formula, symmetry, system, measured, functional, result
silver(III) oxide, Fdd2, uniaxial strain ∥ [001]: -1%, unstrained Ag2O3 (Fdd2): volume = 12.36 Å³/atom (diffraction), GGA-PBEsol, atomic volume 12 Å³ per atom
Ti3Ta2Al11, P4mm, uniaxial strain ∥ [100]: +2.4%, -, EAM (force field), elastic strain energy -0.601 meV atom⁻¹; longitudinal stress in uniaxial tension (+) or compression (−) -0.609 GPa
BiSb, P2/m, +3% shear strain between [001] and [010], -, mBJ, calculated band gap 0.0 eV
c-boron nitride, -, uniaxial strain ∥ [111]: -3%, unstrained BN (F-43m): volume = 5.91 Å³/atom (diffraction), GFN1-xTB (tight binding), atomic volume 6 Å³ per atom
In2AlP2As, Imm2, -3% uniaxial strain along [010], -, GGA-PBEsol, a-axis lattice constant 4.119 Å; unit-cell edge length b 11.91 Å; lattice parameter c 5.897 Å; mass density 4.517 g cm⁻³; average nearest-neighbor distance 2.426 Å; shortest As nearest-neighbour distance 2.469 Å
Sc2TiAlO6, P4/mmm, -, -, optB88-vdW, density of electronic states g(E) within roughly 0.2 eV on either side of the Fermi level 0.450 states/eV per atom
CaSnMoO6, P312, -, -, GGA-PBEsol, electron band mass 0.76 m_e
Na, P63/mmc, -, "Na (Im-3m): plasma energy = 5.91 eV (from optical plasma edge, core polarisation neglected), plasma energy = 5.7 eV (Drude fit to optical data); Na (bcc, Im-3m): plasma energy = 5.71 eV (optical)", GGA-PBE, density of electronic states g(E) within roughly 0.2 eV on either side of the Fermi level 0.468 states/eV per atom; mean Fermi velocity ⟨vF⟩ 10.62 10⁵ m/s; direction-averaged ωp 5.973 eV; Drude plasma frequency for light polarized in the basal plane 5.975 eV; c-axis Drude plasma frequency 5.968 eV; (ρλ)_avg over directions 14.20 10⁻¹⁶ Ω m²